Simulation summary

Calculations on Ti<sub>4</sub>GeB<sub>2</sub>P (P-6m2, hexagonal) with PET-OMat-S (machine-learned potential) yield a bulk modulus B of 137 GPa.
With PET-MAD-S 1.6 (machine-learned potential), we obtain for Ag<sub>2</sub>AsPSe<sub>2</sub> (P2<sub>1</sub>/m, monoclinic) (SL with (m, n) = (1, 1)) a bulk modulus B of 46 GPa.
With PET-OMAD-S (machine-learned potential), we obtain for CdHgMg<sub>4</sub>S<sub>2</sub>Te<sub>3</sub>Se (Cm, monoclinic) (SL with (m, n) = (1, 1)) a bulk modulus B of 43 GPa.
With r²SCAN, we obtain for LaCuSi (P6<sub>3</sub>/mmc, hexagonal) a bulk modulus B of 87 GPa.
Calculations on TaSi<sub>2</sub> (Fddd, orthorhombic) with GGA-PBEsol yield a bulk modulus B of 185 GPa. In experiments on TaSi2 (P6422), the bulk modulus is 192.5 GPa (295 K, resonant ultrasound spectroscopy).
Calculations on CrB-type NiB with r²SCAN yield a bulk modulus B of 277 GPa.
With MACE-MPA-0 (machine-learned potential), we obtain for Y<sub>4</sub>Ru<sub>2</sub>Zn<sub>2</sub>BC (P4/mmm, tetragonal) (SL with (m, n) = (1, 1)) a bulk modulus B of 90 GPa.
Calculations on Y<sub>2</sub>Co<sub>3</sub>RuSi<sub>2</sub>Ge<sub>2</sub> (Pmm2, orthorhombic) (SL with (m, n) = (1, 1)) with PET-OMat-S (machine-learned potential) yield a bulk modulus B of 134 GPa.
Calculations on NiAs-type BaO (P6<sub>3</sub>/mmc, hexagonal) with LDA yield a bulk modulus B of 84 GPa. In the lab, BaO (Fm-3m) shows a bulk modulus of 70.7 GPa (298 K, adiabatic).
Calculations on Co<sub>3</sub>Pt (P4/mmm, tetragonal) with EAM (force field) yield a bulk modulus B of 187 GPa.
With SevenNet-0 (machine-learned potential), we obtain for Sc<sub>2</sub>Te<sub>3</sub> (I4<sub>1</sub>md, tetragonal) a bulk modulus B of 10 GPa.
With PET-OMat-S (machine-learned potential), we obtain for Li4ReWS6 (R-3) (1 + 1 superlattice) a bulk modulus B of 84 GPa.
Calculations on CuO (P42/mmc) with GGA-PBEsol yield a bulk modulus B of 164 GPa.
With GGA-PBEsol, we obtain for CaAuZn (Pnma, orthorhombic) a bulk modulus B of 70 GPa.
With MACE-MPA-0 (machine-learned potential), we obtain for SrGeN (P4/nmm, tetragonal) a bulk modulus B of 55 GPa.
With r²SCAN, we obtain for MgAsP (I212121) (1 + 1 superlattice) a bulk modulus B of 45 GPa.
With PET-OMat-S (machine-learned potential), we obtain for IrRh<sub>2</sub>Ga<sub>3</sub> (P4/mmm, tetragonal) a bulk modulus B of 187 GPa.
With r2SCAN+D3(BJ), we obtain for PdTe<sub>2</sub> (P-3m1, trigonal) a bulk modulus B of 63 GPa. Experimentally, PdTe2 (P-3m1) has a bulk modulus of 59 GPa (trigonal layered CdI2-type, powder, 300 K, high-pressure XRD).
Calculations on Pb<sub>2</sub>SeS (P4/mmm, tetragonal) (SL with (m, n) = (3, 3)) with PET-MAD-S 1.6 (machine-learned potential) yield a bulk modulus B of 52 GPa.
Calculations on NbRu<sub>2</sub>Al (P4/mmm, tetragonal) with PET-OMat-S (machine-learned potential) yield a bulk modulus B of 221 GPa.
With MACE-MPA-0 (machine-learned potential), we obtain for Ni<sub>4</sub>CuAgPb<sub>2</sub> (P2<sub>1</sub>/m, monoclinic) (SL with (m, n) = (2, 2)) (remark: doubtful) a bulk modulus B of 101 GPa.
Calculations on CsBaSb (P6<sub>3</sub>/mmc, hexagonal) with r²SCAN yield a bulk modulus B of 23 GPa.
Calculations on Mn<sub>2</sub>Fe<sub>4</sub>SnSi (P4/nmm, tetragonal) (SL with (m, n) = (2, 2)) with PET-OMat-S (machine-learned potential) yield a bulk modulus B of 151 GPa.
Calculations on SrLi<sub>2</sub>O<sub>2</sub> (I4<sub>1</sub>/amd, tetragonal) with MACE-MPA-0 (machine-learned potential) yield a bulk modulus B of 61 GPa.
With PET-OMat-S (machine-learned potential), we obtain for Ti4CrWAl2Ga2 (Pm) (4 + 4 superlattice) a bulk modulus B of 114 GPa.
Calculations on ZrTaV<sub>4</sub> (Pmma, orthorhombic) (SL with (m, n) = (2, 2)) with GGA-PBEsol yield a bulk modulus B of 175 GPa.
With GGA-PBEsol, we obtain for w-AlN a bulk modulus B of 202 GPa. Measurements on it find a bulk modulus of 202 GPa (wurtzite).
Calculations on Sc3CuPt (P2/m) (1 + 1 superlattice) with GGA-PBEsol yield a bulk modulus B of 95 GPa.
Calculations on Ti<sub>4</sub>Sn<sub>2</sub>CP (P-6m2, hexagonal) (SL with (m, n) = (2, 2)) with PET-OMat-S (machine-learned potential) yield a bulk modulus B of 120 GPa.
Calculations on Fe<sub>2</sub>Pt<sub>3</sub>Co (P4/mmm, tetragonal) with PET-OMat-S (machine-learned potential) yield a bulk modulus B of 177 GPa.
With MACE-MPA-0 (machine-learned potential), we obtain for Nb4Co4InGa (Pmc21) (2 + 2 superlattice) a bulk modulus B of 189 GPa.
With PET-MAD-S 1.6 (machine-learned potential), we obtain for Cu6SiGe (P21/m) (2 + 2 superlattice) a bulk modulus B of 132 GPa.